Calculated properties

PBEsol+D3 gives SrCaS2 in P4/mmm a theoretical VBM–CBM gap of 2.2 eV.
r²SCAN predicts that YGaO3 in R-3 (R-3 order with 71% unlike pairs) has an E_rel (reference: R32 ordering, 71% unlike pairs) of -52.17 meV atom⁻¹.
PBEsol predicts that CsCl-type FeCo has a basal-plane Drude plasma energy ħω_p of 6.386 eV, a Drude plasma energy ħω_p along the c axis of 6.388 eV, a bulk resistivity × MFP, basal plane of 7.118 10⁻¹⁶ Ω m² and a ρλ along the c-axis of 7.138 10⁻¹⁶ Ω m².
PBE predicts that CdZn3Te4 in Amm2 has a distance from zinc to the furthest atom in its first coordination sphere of 2.714 Å.
PBEsol gives SrCaSn2O6 in Fm-3m an isotropic aggregate V_P of 6.951 km/s, a shear sound speed (polycrystalline) of 3.954 km/s and a θ_D from elastic constants of 553.3 K.
GFN1-xTB (tight binding) gives Al4PAs3 in Cm a volume of 22 Å³ per atom.
GFN1-xTB (tight binding) gives α-elemental tin in Fd-3m a hardness (Vickers, empirical estimate) of 2.522 GPa, an isotropic aggregate V_P of 3.762 km/s, a shear sound speed (polycrystalline) of 1.708 km/s and a θ_D from elastic constants of 176.2 K. As measured, it has a Debye temperature of 210 K (gray, calorimetric, low-temperature limit). As measured, Sn (I41/amd) has a Vickers hardness of 7 kgf/mm² (microhardness), a longitudinal speed of sound of 3.32 km/s (293 K, isotropic solid) and a transverse speed of sound of 1.67 km/s (polycrystal, 295 K).
LAK gives lithium borofluoride (LiBF4) in Cmcm (remark: doubtful) a directional harmonic mean hole mass ⟨1/m_h*⟩⁻¹ of 6.473 m_0.
PBE predicts that Pb2HfSnS6 in Pmm2 has a formation energy of -0.7 eV/atom.
PBE predicts that HfV2MoN4 in P2/m (-2.4% biaxial strain in the (001) plane) has a unit-cell edge length a of 4.843 Å, a unit-cell parameter b of 2.817 Å, a c-axis lattice parameter of 5.621 Å, a mass per unit volume of 9.361 g/cm³, a ⟨d_NN⟩ of 2.119 Å and a d_min(V–first shell) of 2.109 Å.
MACE-MPA-0 (machine-learned potential) predicts that Mn6ZnGaC2 in P4/mmm has a lowest zone-center optical phonon frequency (negative if imaginary) of 111.5 cm-1.
rev-vdW-DF2 predicts that L12 LaPb3 in Pm-3m (remark: doubtful: the k-mesh, or the interpolation on it, may be too coarse) has a DOS near E_F (about ±0.2 eV) of 0.705 states/eV per atom and an average v_F of 4.900 10⁵ m/s.
PBE gives Ti2ZrMoSi4 in Pm (-1% uniaxial strain along [001]) a theoretical VBM–CBM gap of 0.0 eV.
rev-vdW-DF2 predicts that η2-AlCu (-2.4% biaxial strain in the (001) plane) has a theoretical VBM–CBM gap of 0.0 eV. Experiment gives unstrained AlCu (C2/m) a band gap of 0 eV (metallic, no gap).
MACE-MPA-0 (machine-learned potential) gives YAlO3 in Pnma a relative energy vs. the R32 polymorph of -220.9 meV atom⁻¹.
HSE06@PBE predicts that cubic cadmium difluoride (-1.2% biaxial strain in the (001) plane) has a theoretical minimum direct band gap of 5.614 eV. Experiment gives unstrained CdF2 (Fm-3m) a smallest direct gap of 8.7 eV.